First-principles data

ordered BaZr0.5Ti0.5O3 (Fm-3m) by GW (G₀W₀@PBE) → computed smallest direct gap 3.952 eV
LiMn2O3 (C2/c) by PW91 (remark: not the ground state) → net magnetic moment μ 1.35 Bohr magnetons per atom
ZrNiSi2 (P4/mmm) by DFT (PBE) → DOS within ~0.2 eV of EF 0.472 states/eV per atom, mean Fermi speed 4.769 10⁵ m/s
Al2B3P5 (R3m) by DFT (PBEsol) → ΔEf -0.21 eV per atom
VTaC2 (R-3m), +3% biaxial strain in the (10-10) plane by DFT (PBE) → computed electronic band gap 0.00 eV
NbWS4 (P-6m2) by rVV10 → DOS within ~0.2 eV of EF 0.460 states/eV per atom, Voigt–Reuss–Hill shear modulus 30.32 GPa, E_VRH 77.25 GPa, elastic constant C11 192.8 GPa, elastic constant C12 58.78 GPa, elastic constant C13 11.42 GPa
ordered ZnSn0.5Ge0.5N2 (Pc) by PET-OMat-S (machine-learned potential) → Voigt–Reuss–Hill shear modulus 76.85 GPa, E_VRH 195.3 GPa, Hill-averaged Poisson ratio 0.271, aggregate compressional wave velocity VP 6.322 km s⁻¹, vt (polycrystal) 3.545 km s⁻¹, θD from elastic constants 501.7 K
PtCoSi (P3m1) by MACE-MPA-0 (machine-learned potential) → ΔEf -0.44 eV per atom
η-AuSn4 (Ccce) by r2SCAN meta-GGA → cell volume per atom 25.5 Å3/atom; vs expt.: AuSn4 (Aea2): volume = 24.84 Å³/atom (diffraction)
TiNbO4 (P-4m2) by DFT (PBEsol) → net magnetic moment μ 0.15 Bohr magnetons per atom
CaPd2As2 (I4/mmm) by DFT (PBEsol) → ΔEf -0.76 eV per atom
TaRe (Cmmm) by DFT (PBE) → cell volume per atom 16.3 Å3/atom
hafnium silicon telluride, two-dimensional structure by DFT (PBEsol) (remark: without LO-TO splitting) → highest-frequency Γ mode without LO–TO splitting 319 cm⁻¹
wurtzite BAs (P63mc) by HSE06@PBE → computed electronic band gap 1.77 eV; vs expt.: BAs (cubic, F-43m): band gap = 1.81 eV
Sn2BrI3 (P3m1) by BLYP+D3 → ΔEf -1.01 eV per atom
Cu2Se (R-3m) by PBE+D3 → cell volume per atom 19.9 Å3/atom; vs expt.: Cu2Se (F-43m): volume = 16.60 Å³/atom (diffraction)